DFT results

r2SCAN+D3(BJ)+SOC run on pyrochlore Lu2Ti2O7, pressurized to 1.5 GPa finished: mean atomic volume = 11 Å3/atom
r2SCAN+D3(BJ) run on RhSn2 [I4/mcm, #140], +1% (001) biaxial strain finished: mean atomic volume = 20 Å3/atom; vs measured: unstrained RhSn2 (I4/mcm): volume = 19.37 Å³/atom (diffraction)
PET-OMat-S (machine-learned potential) run on ZrTa3Si2 [Fmm2, #42] finished: mean atomic volume = 17 Å3/atom
r2SCAN+rVV10 run on HfSSe [P-3m1, #164] finished: mean atomic volume = 24 Å3/atom
r²SCAN run on Na4AuI2Cl [P2/m, #10] finished: mean atomic volume = 29 Å3/atom
DFT-LDA run on In3Sn [Pm-3m, #221] finished: mean atomic volume = 25 Å3/atom
r2SCAN+D3(BJ) run on CsLiSnBr4Cl2 [C2, #5] finished: mean atomic volume = 35 Å3/atom
PET-MAD-S 1.6 (machine-learned potential) run on PtAuAgZn [P4mm] finished: mean atomic volume = 16 Å3/atom
B3LYP run on KTlH2I4 [I422] finished: mean atomic volume = 39 Å3/atom
GGA-PBEsol run on TiRu2IrAl2 [Cmmm, #65] finished: mean atomic volume = 14 Å3/atom
PET-OMat-S+D3(BJ) (machine-learned potential) run on LiCd2InSe2S2 [Fmm2, #42] finished: mean atomic volume = 25 Å3/atom
r2SCAN+rVV10 run on ZnCdGeSiAs4 [I-4] finished: mean atomic volume = 23 Å3/atom